Calculated properties

Within PBEsol, CdZnTe2 (R3m) (+3.38% shear strain between [1-100] and [11-20]) is found to have a mean distance to the nearest neighbour of 2.672 Å, a shortest distance from Zn to its first shell of neighbours of 2.626 Å and a longest distance from Zn to its first shell of neighbours of 2.697 Å.
Within SevenNet-l3i5 (machine-learned potential), the Au-Cu-Sn compound AuCu$_5$Sn$_6$ (C2/m) is found to have a bulk modulus of 73 GPa.
W2MoSi6 (Fmmm) was studied in PET-OMAD-S (machine-learned potential) (remark: without LO-TO splitting), where its top optical phonon equals 422 cm-1.
Ge4SnSiN8 (R3m) (+0.5% biaxial strain in the (0001) plane) was studied in PBEsol, where its volume equals 10.3 Å³/atom.
the Ru-Ni compound RuNi (R$\bar{3}$m) was studied in LDA, where its energy of formation equals 0.18 eV/atom.
Within HSE06@PBE, magnesium indium aluminum oxide (MgInAlO$_4$) (Imma) (-1% axial strain in the [001] direction) is found to have a calculated smallest direct gap of 4.269 eV.
Within PBEsol, fluorite calcium fluoride is found to have a shear modulus (Hill average) of 42.32 GPa, a Young's modulus (Hill average) of 109.3 GPa, an elastic constant C11 of 167.6 GPa, an elastic constant C12 of 47.11 GPa and an elastic constant C44 of 33.31 GPa. Measurements on CaF2 (Fm-3m) find a shear modulus of 42.5 GPa (fluorite), a Young's modulus of 111 GPa (polycrystal, coarse-grained), a C11 of 164.2 GPa (298 K, adiabatic), a C12 of 44.01 GPa (single crystal) and a C44 of 33.7 GPa (cubic, single crystal).
Within PBE, CsRbClI (R3m) (remark: doubtful) is found to have a hole mass (harmonic mean over directions) of 1.865 m_e.
Within PBE, Zr$_2$HfCN$_2$ (P3m1) is found to have a volume of 12.3 Å³/atom.
RuFeIn2 (P4/mmm) (at 6 GPa) was studied in PBEsol, where its density of states within about 0.2 eV of the Fermi level equals 1.163 states/eV per atom, its mean Fermi velocity equals 2.581 10⁵ m/s, its spin polarisation near the Fermi level equals -71.50 % and its largest spin moment on one atom equals 2.053 μB.
Within SevenNet-l3i5 (machine-learned potential), MgTaInC (P-6m2) is found to have a shear modulus (Hill average) of 33.41 GPa, a Young's modulus (Hill average) of 89.94 GPa, an elastic constant C11 of 197.5 GPa, an elastic constant C12 of 75.69 GPa, an elastic constant C13 of 53.94 GPa and an elastic constant C33 of 136.2 GPa.
TiNbCSi (R3m) was studied in PBEsol, where its energy of formation equals -0.66 eV/atom.
Within PBE, the Na-Mg-Nd-Hg compound NaMgNdHg (F$\bar{4}$3m) (remark: not the ground state) is found to have a density of states within about 0.2 eV of the Fermi level of 2.134 states/eV per atom, a mean Fermi velocity of 1.407 10⁵ m/s, a spin polarisation near the Fermi level of 53.94 % and a largest spin moment on one atom of 3.518 μB.
V3S2 (R32) (on the lattice of Ni3S2) was studied in PBE, where its mean distance to the nearest neighbour equals 2.194 Å and its mean distance from the V site to its 8 nearest neighbours equals 2.445 Å.
Within PBEsol, La2NiTiO6 (P4/mmm) (remark: doubtful) is found to have a largest spin moment on one atom of 0.270 μB. In experiments on La2NiTiO6 (P21/c), the ordered moment is 2.05 μB (for Ni, 1.5 K, neutron powder diffraction).
Cu2Se (Pn-3m) (at 1.5 GPa) was studied in r2SCAN (remark: doubtful), where its hole mass (harmonic mean over directions) equals 0.717 m_e. Measurements on Cu2Se (α, Fm-3m) at ambient pressure find a hole mass of 0.5 m_e.